Q: What does SevenNet-l3i5 (machine-learned potential) give for LuYAl2O6 in Pmma (Pmma atomic arrangement with 67% mixed pairs)?
A: The highest zone-centre vibration of the computed cell is 735.8 cm⁻¹ and the energy relative to the Imm2 order is 1.747 meV/atom.

Q: What does GGA-PBEsol give for W2Mo2GeSi7 in P4mm (+2.4% biaxial strain in the (001) plane)?
A: The density of states within about 0.4 eV of the Fermi level is 0.124 states/eV per atom.

Task: estimate the PET-OMAD-S (machine-learned potential) result for niobium phosphide in F-43m.
Answer: energy relative to the I41md structure 1081 meV/atom

Task: estimate the WC result for Mg4PI5 in P-62m.
Answer: hole mass (harmonic mean over directions) 0.882 m_e

Q: What does r²SCAN give for LiPdGa2 in Pm-3m?
A: The density is 7.210 g/cm³, the mean distance to the nearest neighbour is 2.656 Å and the lattice constant a is 6.152 Å.

Task: estimate the SevenNet-l3i5 (machine-learned potential) result for ordered Ga0.5Al0.5N in Cm (+2.4% biaxial strain parallel to (001)).
Answer: volume 11.5 Å³ per atom

When SiO2 (P3121) is measured, the density is 2.65 g/cm³ (β-quartz (low-temperature form, trigonal), 293 K) and a = 4.9, c = 5.397 Å (α-quartz, single crystal).
Q: What does GGA-PBEsol give for alpha-quartz silica in P3_121?
A: The density is 2.588 g/cm³, the mean distance to the nearest neighbour is 1.630 Å, the lattice constant a is 4.950 Å, the lattice constant c is 5.451 Å and the shortest distance from Si to another atom is 1.630 Å.

Q: What does LDA give for Mg6Se5Te in R3?
A: The density is 3.493 g/cm³, the mean distance to the nearest neighbour is 2.563 Å, the lattice constant a is 7.333 Å, the lattice constant c is 20.47 Å and the mean distance from the Mg site to its 4 nearest neighbours is 2.584 Å.

Task: estimate the PET-OMat-S (machine-learned potential) result for CoPtFe in I4mm.
Answer: formation energy -0.08 eV per atom

Task: estimate the GGA-PBE result for AgIn in P4/mmm (+1% biaxial strain parallel to (100)).
Answer: lowest optical phonon at the zone centre (negative if imaginary) 71.00 cm⁻¹

Experiment gives ZrO2 (monoclinic, P21/c) a smallest direct gap of 5.3 eV (electron energy loss spectroscopy).
Task: estimate the GW (G0W0@PBEsol) result for anatase-type zirconia.
Answer: calculated smallest direct gap 5.984 eV

Q: What does RPBE give for ordered Si2.5Ge0.5C2 in P3m1 (remark: doubtful: it includes the strain energy of another functional's geometry)?
A: The formation energy is 0.00 eV per atom.

Q: What does GLLB-SC give for a sheet of SnSe (-1% biaxial strain in its plane) (remark: doubtful)?
A: The hole mass (harmonic mean over directions) is 0.103 m_e.

Q: What does PBE+D3(BJ) give for ordered In0.75Ga0.25Te in P3m1 (remark: without LO-TO splitting)?
A: The highest zone-center phonon is 237 cm⁻¹.

Q: What does GGA-PBEsol give for a two-dimensional structure of ReSSe?
A: The density of states within about 0.2 eV of the Fermi level is 0.540 states/eV per atom.

Q: What does PET-OMAD-S (machine-learned potential) give for In2Al4N5P in P3m1 (remark: doubtful: it includes the strain energy of another functional's geometry)?
A: The formation energy is -0.75 eV per atom.

Task: estimate the WC result for TlSe-type InGaSe2 in I4/mcm (+1.5% biaxial strain in the (110) plane).
Answer: energy relative to the unstrained cell 2.199 meV/atom and mean in-plane stress, positive in tension 1.049 GPa

Task: estimate the HSE06@PBE result for Rb4PtPdF12 in R-3m (1.5 GPa).
Answer: calculated band gap 3.75 eV

Task: estimate the GGA-PBE result for TiMoCoAl5 in P4/mmm.
Answer: density of states within about 0.2 eV of the Fermi level 0.741 states/eV per atom, shear modulus (Hill average) 64.63 GPa, Young's modulus (Hill average) 167.2 GPa, elastic constant C11 184.1 GPa, elastic constant C12 151.5 GPa and elastic constant C13 79.18 GPa

Task: estimate the LDA result for Sn6ZnS7 in I-4m2 (cell parameters taken from Cd6ZnS7).
Answer: mean distance to the nearest neighbour 2.444 Å and mean distance from the Sn site to its 4 nearest neighbours 2.529 Å

Q: What does PET-MAD-S 1.6 (machine-learned potential) give for La-123 in Pmmm (-2% biaxial strain parallel to (001))?
A: The energy relative to the unstrained cell is 9.881 meV/atom and the mean in-plane stress, positive in tension is -6.016 GPa.

Q: What does PET-MAD-S 1.6 (machine-learned potential) give for AlB4As5 in R3m?
A: The formation energy is -0.06 eV per atom.

When NiFe (P4/mmm) is measured, the volume is 11.49 Å³/atom (diffraction).
Task: estimate the GGA-PBEsol result for L10 NiFe.
Answer: volume 10.8 Å³ per atom

Q: What does revPBE+D3(BJ) give for AgSbCl2I2 in P3m1?
A: The density of states within about 0.2 eV of the Fermi level is 0.474 states/eV per atom.

Q: What does HSEsol give for a sheet of GeSb2Se4 (-2% uniaxial strain in its plane, at right angles to a shortest lattice vector) (remark: doubtful)?
A: The electron affinity is 4.71 eV.

Task: estimate the GGA-PBEsol result for ordered W0.875Mo0.125 in P-4m2 (+2% strain along [110], no Poisson relaxation).
Answer: calculated band gap 0.00 eV

Q: What does HSE give for chromium thiophosphate in C2/m (FM)?
A: The magnetic moment is 0.50 μB per atom.

Task: estimate the GW (G0W0@PBE) result for Cs2CdSeSO6 in R3m.
Answer: calculated smallest direct gap 5.687 eV

Task: estimate the PET-OMAD-S (machine-learned potential) result for AlGa5P6 in Cm (+2% biaxial strain parallel to (100)).
Answer: energy relative to the unstrained cell 8.618 meV/atom and mean in-plane stress, positive in tension 3.333 GPa

Q: What does r2SCAN+D3(BJ) give for Sc2Cl3Br3 in R3 (remark: doubtful)?
A: The hole mass (harmonic mean over directions) is 1.173 m_e.

Q: What does GGA-PBEsol give for TiCoCuAl in Pmmm?
A: The formation energy is -0.34 eV per atom.

Task: estimate the GGA-PBEsol result for Fe3NiB2 in Fmm2 (+2% biaxial strain in the (001) plane).
Answer: magnetic moment 0.93 μB per atom